WMoS4 in P-6m2 by GW (G₀W₀@PBE) => theoretical band-gap energy 1.3 eV [experiment: WMoS4 (alloy, P63/mmc): band gap 1.4 eV (photoluminescence at ambient conditions)]
Ge3Si3N8 in P-6, +2.4% biaxial strain in the (0001) plane by HSE => theoretical band-gap energy 4.2 eV
gallium(III) selenide (Ga2Se3) in P6122, at 1.5 GPa by HSE06@PBE => theoretical band-gap energy 2.2 eV [experiment: Ga2Se3 (β, Cc) at ambient pressure: band gap 2.04 eV (77 K, indirect, electroabsorption)]
MgLa4P4O in P-43m by HSE03 => theoretical band-gap energy 0.5 eV
GdAuSn in F-43m, on the lattice of ScAuSn by HSE (remark: doubtful: the gap is so narrow that the bands may be crossed or inverted) => theoretical band-gap energy 0.1 eV
cubic Ag2O in Pn-3m by HSEsol => theoretical band-gap energy 1.2 eV [experiment: band gap 1.4 eV (direct, approximate)]
6H-silicon carbide by HSE06@PBE => theoretical band-gap energy 3.0 eV [experiment: band gap 3.02 eV (6-layer polytype, an indirect gap, less the exciton's binding energy, at 4.2 K, by photoluminescence)]
strontium zirconate (SrZrO3) in P4/mbm by LDA => theoretical band-gap energy 3.2 eV
HfZrBr8 in P2 by PBE+D3(BJ) => theoretical band-gap energy 2.8 eV
WMoTe4 in P-6m2, +4.5% biaxial strain in the (0001) plane by GW (G₀W₀@LDA) => theoretical band-gap energy 0.6 eV
ZrSi2N4 in R3m by HSE06@PBE => theoretical band-gap energy 3.5 eV
GaAlN2 in P3m1, +2% biaxial strain in the (0001) plane, other dimensions held by GGA-PBEsol => theoretical band-gap energy 2.5 eV
β-Si3N4 in P63/m, started as P63 by HSE06@PBE => theoretical band-gap energy 5.7 eV [experiment: Si3N4 (amorphous): band gap 5.0 eV (stoichiometric)]
Zr2GeSiO8 in P3, +1.5% uniaxial strain along [11-20], other dimensions held by HSE06@PBE => theoretical band-gap energy 6.3 eV
LaYNb2O8 in C2, -1.5% uniaxial strain along [010], other dimensions held by r²SCAN+rVV10 => theoretical band-gap energy 4.1 eV
GeSi2O6 in C2, +4.5% shear strain between [010] and [100] by HSE06@PBE => theoretical band-gap energy 6.7 eV
Mg2SO in P4/mmm, +0.5% biaxial strain in the (001) plane by BLYP => theoretical band-gap energy 2.9 eV
Sr2BiNbO6 in Amm2 by r²SCAN => theoretical band-gap energy 3.7 eV
4H-zinc sulfide in P63mc, started as P63mc by B3LYP => theoretical band-gap energy 3.8 eV [experiment: band gap 3.85 eV (4H)]
YTlBr4 in Cmmm, +2.25% uniaxial strain along [001] by HSE06@PBE => theoretical band-gap energy 4.0 eV
MgCr2Te4 in Fd-3m, at 5 GPa by HSE => theoretical band-gap energy 0.5 eV
fluorite hafnium oxide by LDA => theoretical band-gap energy 3.6 eV [experiment: HfO2 (phase not stated): band gap 5.8 eV (approximate)]
Bi6S2Se3Te4 in Cm by HSE => theoretical band-gap energy 0.6 eV
In2NAs in P-4m2 by PBEsol+D3 => theoretical band-gap energy 0.0 eV
InGaN2 in P3m1, +2% biaxial strain in the (0001) plane, other dimensions held by LDA (remark: doubtful: the gap is so narrow that the bands may be crossed or inverted) => theoretical band-gap energy 0.1 eV [experiment: In0.5Ga0.5N (alloy, wurtzite, P63mc): band gap 1.75 eV (film, 295 K, optical absorption)]
RuSi2 in Fm-3m, on the lattice of NiSi2 by LDA => theoretical band-gap energy 0.0 eV
copper antimony disulfide (CuSbS2) in R-3m by RPBE => theoretical band-gap energy 0.0 eV [experiment: CuSbS2 (Pnma): band gap 1.5 eV]
3R-WS2 in R3m by GGA-PBE => theoretical band-gap energy 0.9 eV [experiment: optical gap 2.07 eV (3R)]
La2ScAlO6 in Fm-3m by LAK => theoretical band-gap energy 3.7 eV
Ta2W2C3N in Fmm2 by GGA-PBE => theoretical band-gap energy 0.0 eV
NbCrN2 in P3m1 by MS2 => theoretical band-gap energy 0.0 eV
MnBi2Se4 in C2/m, -1.5% biaxial strain in the (001) plane, other dimensions held by GGA-PBEsol => theoretical band-gap energy 0.0 eV